When a germanium dopant on an aluminum site (Ge_{Al}) (site 2 of 3) in trigonal intermetallic CoAl5 [P-3m1] (site fraction 1/20) is calculated with TM, the N(E) within ~0.4 eV of EF is 0.495 states/eV per atom, the degree of spin polarisation around EF is -16.41 %, the net μ_spin per cell is 2.063 μB and the largest local magnetic moment (spin contribution) is 0.624 μB.
When tetragonal intermetallic TaRu3Al2 [P4/mmm] is calculated with HSE12s, the N(E) within ~0.4 eV of EF is 0.230 states/eV per atom.
When a neutral chromium-on-manganese antisite defect (Cr_{Mn}) (site 1 of 2) in rhombohedral Mn2CrGeS6 [R3] (30-site supercell) is calculated with hybrid DFT (HSE06), the largest local magnetic moment (spin contribution) is 3.772 μB.
We ran hybrid DFT (HSE06) on a sulfur dopant on an oxygen site (S_{O}) (site 3 of 3) in thortveitite-type lutetium disilicate (site fraction 1/28) and found that its calculated largest gap near EF is 5.426 eV and its calculated ε(lowest unoccupied) − ε(highest occupied) is 5.426 eV. In the lab, undoped Lu2Si2O7 (C2/m) shows an optical gap of 7.15 eV (10 K, exciton peak in synchrotron VUV luminescence excitation).
We ran WC on a chlorine dopant on an oxygen site (Cl_{O}) (site 3 of 3) in orthorhombic calcium niobium oxide (CaNb3O6) [Immm] (site fraction 1/24) and found that its N(E) within ~0.4 eV of EF is 0.378 states/eV per atom.
When a gallium dopant on a nitrogen site (Ga_{N}) in cubic silver tetracyanoborate [P-43m] (site fraction 1/16) is calculated with r2SCAN+D3(BJ) (remark: doubtful: it includes the strain energy of another functional's geometry), the substitutional energy is 3.82 eV.
We ran N12-SX on a two-dimensional (2D) nanosheet of monoclinic RhPoAt [C2/m] (2 ML) and found that its ionisation energy is 4.47 eV.
We ran r2SCAN+D4 on neutral helium in an interstitial position (He_{i}) in tetragonal intermetallic La2AuGa7 [P-4m2] (30-site supercell) and found that its N(E) within ~0.4 eV of EF is 0.266 states/eV per atom.
When monoclinic NaP3O8 [C2/m] is calculated with N12, the atomic volume is 11.4 Å3/atom.
When an aluminum dopant on a germanium site (Al_{Ge}) (next to 1 Ge, 4 Si, 1 V and 4 W) in tetragonal VW2Ge3Si3 [I4mm] (site fraction 1/12) is calculated with DFT (PBEsol), the N(E) within ~0.4 eV of EF is 0.298 states/eV per atom.
We ran r2SCAN+rVV10 on a neutral cadmium vacancy (V_{Cd}) (site 2 of 5) in rhombohedral Cd5Zn2S6Se [R3m] (42-site supercell) (remark: doubtful: the moment doesn't fit the electron count, so bands are partly filled on this k-mesh) and found that its calculated largest gap near EF is 1.279 eV and its calculated ε(lowest unoccupied) − ε(highest occupied) is 0.000 eV.
We ran WC on a (010) film of HfCo6Zn5 (about 12 Å thick ({110} on the underlying cubic axes), with Hg for the outermost Zn) and found that its net magnetization is 0.32 Bohr magnetons per atom.